Compound, Symmetry, Case, Theory, Remark, Result, measured
MoBO₃ (10-14) surface, "R-3c, no. 167", on: cation, r²SCAN+U, -, Ead of H₂O on a metal(loid) cation -1.54 eV; Ead of NH₃ on a metal(loid) cation -1.76 eV; adsorption energy difference (H₂O minus NH₃) at a metal or metalloid cation site 0.22 eV, -
γ-Ca₂SiO₄, -, site: Ca1, an estimate of Ce³⁺'s light (r²SCAN+U ΔSCF and a learned potential's force constants), -, estimated Ce³⁺ Stokes shift 0.47 eV; estimated spectral width of each of the two luminescence bands of trivalent cerium at room temperature 284 meV, -
Mg₁₀In₂O₁₃, "P-1, no. 2", NSP calculation, r²SCAN, -, atomic volume 10 Å³ per atom, -
Sr₄Ca₂Pb₂Mg₃NiW₄O₂₄ (1-11) surface, "P-1, no. 2", against: InP, r²SCAN, about 1.6 eV more on a face of like energy, semi-local DFT ionization potential (IP) 4.67 eV; electron affinity (semilocal DFT) 2.06 eV, -
TiPt₅Si (112) surface, "P4/mmm, no. 123", -, r²SCAN, -, E_vac − EF 5.4 eV, -
beta-AgGaO₂, -, -, HSE, -, "calculated smallest direct band-gap energy Eg,dir 1.90 eV; calculated E_gap with SO coupling 1.78 eV; mass per unit volume 6.30 g/cm^3; E_compound − E_competing phases 43 meV per atom", "band gap 2.2 eV (powder), band gap 2.18 eV (β, cristobalite structure)"
WRh4Zn3, P4/mmm, -, r²SCAN, -, shear modulus 78 GPa; modulus of elasticity 209 GPa, -
Ba2As2O7, P-1, -, HSE, -, HSE06 minimum same-k energy spacing from the lowest conduction band to the next near the conduction band minimum (up to 5 eV) 0.80 eV, -